Benchmark for Yb5Si3O12S (P63/m)

Volume
- measured: 12.64 Å³/atom (diffraction)
- calculated, DFT (r2SCAN): 12.64 Å³/atom

Density
- measured: 7.34 g/cm³ (hexagonal, single crystal, X-ray density)
- calculated, DFT (r2SCAN): 7.34 g/cm³